Calculated properties

## rhombohedral NaGeCl3 (space group No. 161)
mBEEF results
calculated widest gap near the Fermi level: 4.284 eV
calculated gap between filled and empty levels: 4.284 eV

## Rb2CuBr3 (space group Pnma), neutral Br vacancy (site 2 of 3), 48-atom cell
DFT (PBEsol) results
remark: doubtful: the cell, or its vacuum, may be too small for this result
calculated widest gap near the Fermi level: 1.764 eV
calculated gap between filled and empty levels: 0.000 eV

## hexagonal YHBrI (space group No. 187), V(I)^×, 32-atom supercell
HSE06+D3(BJ) results
calculated widest gap near the Fermi level: 2.171 eV
calculated gap between filled and empty levels: 1.189 eV
net spin moment of the cell: 1 μB
largest spin moment on one atom: 0.142 μB

## tetragonal AgCuZnSiTe4 (space group No. 82), Ge(Si), 1/4 substitution
hybrid DFT (HSE06) results
calculated widest gap near the Fermi level: 0.685 eV
calculated gap between filled and empty levels: 0.685 eV

## tetragonal Ba2CdWO6 (space group No. 87), Sr(Ba), 1/6 substitution
LAK results
calculated widest gap near the Fermi level: 3.753 eV
calculated gap between filled and empty levels: 3.753 eV

## Sr4GeS5 (space group I4), In substituting for Sr, 1 in 16
evGW@r²SCAN results
remark: doubtful: the cells may differ in a second way, such as a distortion that only some of them made, so their differences needn't come from the stated change
calculated widest gap near the Fermi level: 1.591 eV
calculated gap between filled and empty levels: 1.591 eV

## monoclinic CdZn4Se2Te3 (space group No. 8)
hybrid DFT (HSE06) results
calculated widest gap near the Fermi level: 1.763 eV
calculated gap between filled and empty levels: 1.763 eV

## rock salt GaN (space group No. 225)
PBEsol0 results
calculated widest gap near the Fermi level: 2.509 eV
calculated gap between filled and empty levels: 2.509 eV
experimental value: GaN (phase not stated): band gap = 3.5 eV (direct, at low temperature)

## delafossite YCuO2 (space group No. 166)
hybrid DFT (HSE06) results
calculated widest gap near the Fermi level: 3.947 eV
calculated gap between filled and empty levels: 3.947 eV
experimental value: YCuO2 (phase not stated): optical gap = 3.5 eV

## hexagonal HgO, P(O), 1/12 substitution
DD-RSH-CAM results
calculated widest gap near the Fermi level: 1.867 eV
calculated gap between filled and empty levels: 1.867 eV
net spin moment of the cell: 1 μB
largest spin moment on one atom: 0.305 μB
experimental value: undoped HgO (Pnma): band gap = 2.2 eV

## Hg3Zn5S6Se2 (space group P3m1), neutral Hg vacancy (site 1 of 3), 48-atom cell
hybrid DFT (HSE06) results
remark: doubtful: the moment doesn't fit the electron count, so bands are partly filled on this k-mesh
calculated widest gap near the Fermi level: 0.643 eV
calculated gap between filled and empty levels: 0.000 eV
net spin moment of the cell: 0.998 μB
largest spin moment on one atom: 0.129 μB

## orthorhombic BeSiN2 (space group No. 33), Mn(Si), 1/8 substitution
hybrid DFT (HSE06) results
calculated widest gap near the Fermi level: 1.994 eV
calculated gap between filled and empty levels: 1.994 eV
net spin moment of the cell: 3 μB
largest spin moment on one atom: 2.673 μB

## kesterite-type Cu2ZnSnS4, Hf(Zn), 1/5 substitution
DSH results
remark: doubtful
calculated widest gap near the Fermi level: 1.229 eV

## monoclinic CsNaHgS2 (space group No. 12)
HISS results
calculated widest gap near the Fermi level: 3.894 eV
calculated gap between filled and empty levels: 3.894 eV

## HgZn3S3Se (space group P3m1), Al substituting for Zn (site 6 of 6), 1 in 18
hybrid DFT (HSE06) results
remark: doubtful
calculated widest gap near the Fermi level: 1.050 eV

## tetragonal InGaAl2N4 (space group No. 121), Mg(Al), 1/8 substitution
hybrid DFT (HSE06) results
calculated widest gap near the Fermi level: 2.579 eV
calculated gap between filled and empty levels: 0.000 eV
net spin moment of the cell: 1 μB
largest spin moment on one atom: 0.176 μB

## monoclinic Ca2YAgSe4 (space group No. 10), V(Ag)^×, 32-atom supercell
DFT (r2SCAN) results
calculated widest gap near the Fermi level: 1.267 eV
calculated gap between filled and empty levels: 0.000 eV

## CsSn2Br5 (space group Fmmm), neutral Br vacancy (4-fold site), 32-atom cell
hybrid DFT (HSE06) results
remark: doubtful
calculated widest gap near the Fermi level: 2.886 eV
net spin moment of the cell: 1 μB
experimental value: undoped CsSn2Br5 (I4/mcm): optical gap = 3.3 eV (powder, diffuse reflectance)

## orthorhombic BaP2O4H4 (space group No. 68), N(O), 1/16 substitution
HSE06+D3(BJ) results
calculated widest gap near the Fermi level: 3.127 eV
calculated gap between filled and empty levels: 2.589 eV
net spin moment of the cell: 1 μB
largest spin moment on one atom: 0.550 μB

## triclinic TiAgF6 (space group No. 2)
SOGGA results
calculated widest gap near the Fermi level: 2.528 eV
calculated gap between filled and empty levels: 0.179 eV

## hexagonal Ba7F12Cl2 (space group No. 174)
hybrid DFT (HSE06) results
calculated widest gap near the Fermi level: 7.600 eV
calculated gap between filled and empty levels: 7.600 eV

## FeSi-type RuSi
HISS results
calculated widest gap near the Fermi level: 0.997 eV
calculated gap between filled and empty levels: 0.997 eV
experimental value: band gap = 0.31 eV (activated resistivity)

## Ti2Pt2GeSi (space group R3m), Hf substituting for Ti (site 1 of 4), 25% Hf
HISS results
calculated widest gap near the Fermi level: 1.780 eV
calculated gap between filled and empty levels: 1.780 eV

## orthorhombic Cd2Zn2S3Se (space group No. 38), Se(S)^× (site 1 of 2), 32-atom supercell
hybrid DFT (HSE06) results
calculated widest gap near the Fermi level: 2.101 eV
calculated gap between filled and empty levels: 2.101 eV